With PBE, we obtain for Pb2Si4C3Ge3 (#8) (remark: doubtful: it includes the strain energy of another functional's geometry) a ΔEf of 0.4 eV per atom. With PBE+D3(BJ), we obtain for GeSiO4 (#31) (remark: doubtful: it includes the strain energy of another functional's geometry) a ΔEf of -2.1 eV per atom. Calculations on the (11-20) surface of magnesium germanium nitride (#156) (12.8 Å thin film) with vdW-DF-C09 yield an E_vac − E_VBM of 4.5 eV. With LAK, we obtain for the (1 0 0) surface of lithium carbide LiC (#71) (7.3 Å thin film) (remark: doubtful: it includes the strain energy of another functional's geometry) a surface energy γ of 0.6 J/m². With LDA, we obtain for cubic gallium nitride a cell parameter a of 4.459 Å. In the lab, it shows a = 4.52 Å (β). With r2SCAN, we obtain for the (110) surface of Ru2Cu3Al5 (C2/m) (15.9 Å film) (remark: doubtful: it includes the strain energy of another functional's geometry) a surface energy γ of 1.9 J/m². With PBE+D3(BJ), we obtain for the neutral Ta vacancy in TaWSSe3 (#156) (periodic cell with 24 atoms) a DOS within ~0.4 eV of EF of 0.242 states/eV per atom. Calculations on a sheet of magnesium indium selenide (#166) (1 monolayer) with HSEsol yield an electron affinity χ of 4.4 eV. Calculations on Fe substituting for Re in rhenium carbide Re2C (#194) (1 in every 16 substituted) with MACE-MPA-0 (machine-learned potential) yield a substitution energy of 0.7 eV. Calculations on a sheet of Sn2S3Se (#6) (1 monolayer) with PBE+D3(BJ) yield an electron effective mass of 0.36 m_e. With PBEsol, we obtain for the copper manganese antimonide CuMnSb (#119) a DOS within ~0.4 eV of EF of 0.433 states/eV per atom and a maximum local spin moment of 3.778 Bohr magnetons. Experimentally, CuMnSb (cubic half-Heusler, F-43m) has an ordered moment of 3.95 μB (for Mn). Calculations on the (1 1 0) surface of HZO (#88) (7.1 Å thin film) with HSE03 yield a calculated min. direct gap of 5.002 eV. With revTPSS, we obtain for As substituting for P (site 1 of 3) in calcium nickel phosphide Ca2Ni6P5 (#139) (x_As = 10%) a DOS within ~0.4 eV of EF of 0.552 states/eV per atom. With r²SCAN+D3(BJ)-ATM, we obtain for a neutral N vacancy (site 4 of 6) in GaAlN2 (Cm) (36-atom cell) a total spin moment ms of the cell of 1 Bohr magnetons and a maximum local spin moment of 0.043 Bohr magnetons. With r2SCAN, we obtain for a neutral W vacancy in Ta2W2CN (P2/m) (24-atom cell, from the pure elements) (remark: doubtful: it includes the strain energy of another functional's geometry) a ΔEf of 1.4 eV. With PBEsol, we obtain for the (0001) surface of FeRu3 intermetallic (#194) (6.2 Å thin film) (remark: doubtful) a calculated band gap of 0.0 eV.